Task: estimate the DFT-r2SCAN result for tetragonal dimanganese arsenide(001) surface (t_film = 6.3 Å).
Answer: electron work function 3.74 eV

Task: estimate the DFT-PBEsol result for Al₃As₂Sb in I-4m2.
Answer: incompressibility 65 GPa

Q: What does DFT-PBE give for NiCuAl(110) surface in F-43m (t_film = 9.9 Å)?
A: The electron work function is 4.33 eV.

Task: estimate the DFT (LDA) result for GeSb2Se2Te2 in R3m.
Answer: theoretical largest Eg near the Fermi energy 0.303 eV and theoretical HOMO-LUMO energy gap ΔEHL 0.303 eV

Q: What does DFT-PBE give for an ultrathin sheet of ordered PbSe₀.₆₂₅S₀.₃₇₅?
A: The mean nearest-neighbour distance is 2.738 Å, the thickness excluding van der Waals radii is 1.602 Å, the lattice parameter a is 13.92 Å, the b-axis length is 16.09 Å, the mean nearest-neighbour (NN) distance of selenium for a coordination number of 3 is 2.812 Å and the mean nearest-neighbour (NN) distance of sulfur for a coordination number of 3 is 2.699 Å.

Task: estimate the DFT-PBEsol result for LaPd₂Zn(10-10) surface in P6₃/mmc (t_film = 7.6 Å).
Answer: electron work function 3.35 eV

Task: estimate the PET-MAD-S 1.6 (machine-learned potential) result for ordered AlSb₀.₇₅As₀.₂₅ in P-43m.
Answer: E_f -0.33 eV per atom

Task: estimate the HSE06@PBE result for the (010) surface of Te2GeO6 in P21/c (13.8 Å film).
Answer: theoretical energy gap 4.02 eV

Q: What does MACE-MPA-0 (machine-learned potential) give for a sheet of BP?
A: The maximum phonon frequency at Γ (simulation cell) is 748.9 cm⁻¹.

Task: estimate the HSE03 result for SnGe2SiO8 in P-1.
Answer: theoretical energy gap 3.48 eV

Q: What does DFT-PBEsol give for neutral Siᵢ in ordered Zr₃Co₂Ge₀.₅Si₂.₅ in Cm (supercell of 48 atoms)?
A: The DOS near EF (about ±0.4 eV) is 0.694 states/eV per atom.

Q: What does MACE-MPA-0 (machine-learned potential) give for VMo₄(010) surface in Fmmm (t_film = 8.9 Å)?
A: The surface energy per unit area is 2.81 J/m^2.

Q: What does PBE+D3 give for ordered In₀.₂₅Ga₀.₇₅Te₀.₅Se₀.₅ in P3m1?
A: The theoretical largest Eg near the Fermi energy is 0.502 eV and the theoretical HOMO-LUMO energy gap ΔEHL is 0.502 eV.

Q: What does DFT-PBEsol give for Nb₃B₂(100) surface in P4/mbm (t_film = 6.2 Å)?
A: The DOS near EF (about ±0.2 eV) is 0.835 states/eV per atom.

Task: estimate the MS2 result for ordered Al₀.₂₅In₀.₇₅P in P-43m.
Answer: theoretical largest Eg near the Fermi energy 1.670 eV and theoretical HOMO-LUMO energy gap ΔEHL 1.670 eV
Experiment gives Al0.25In0.75P (alloy, P63mc) a band gap of 2.05 eV (nanostructure, 300 K, cathodoluminescence).

Q: What does DFT-PBEsol give for Pt_Ni in MoNiP in P-62m (site fraction 1/9)?
A: The lattice parameter a is 5.826 Å, the c is 3.753 Å, the mean dopant–neighbour distance over the 12 closest atoms is 2.631 Å and the volume change per atom is 2.054 %.

Q: What does DFT-PBE give for ordered Ba₀.₅Sr₀.₅O in R-3m?
A: The lattice parameter a is 3.802 Å, the c is 18.71 Å, the mass density is 5.464 g/cc, the mean nearest-neighbour distance is 2.667 Å and the smallest interatomic separation is 2.641 Å.

Q: What does PET-OMat-S+D3(BJ) (machine-learned potential) give for the (010) face of CaZrS₃ (calcium zirconium sulfide) in Pnma (t_film = 5.5 Å)?
A: The surface energy per unit area is 1.13 J/m^2.

Q: What does DFT-PBEsol give for ordered Ge₀.₂₅Si₀.₇₅(11-20) surface in R3m (7.8 Å thick hydrogen-passivated film)?
A: The CBM depth below vacuum is 3.55 eV.

Task: estimate the MACE-MPA-0 (machine-learned potential) result for WTiSi₂ in Imm2.
Answer: volume per atom 14.5 Å^3/atom

Q: What does DFT-HSE06 give for Sn4GeC3 in P-43m?
A: The theoretical energy gap is 0.00 eV.

Task: estimate the DFT-PBE result for NbW₂(100) surface in Fmmm (t_film = 4.8 Å).
Answer: surface energy per unit area 3.42 J/m^2

Task: estimate the DFT-r2SCAN result for the (001) face of geversite (platinum diantimonide) (t_film = 9.7 Å).
Answer: DOS near EF (about ±0.2 eV) 0.278 states/eV per atom

Q: What does RPBE give for Al₂GaAs₃(010) surface in Imm2 (t_film = 12.2 Å)?
A: The VBM depth below vacuum is 4.96 eV.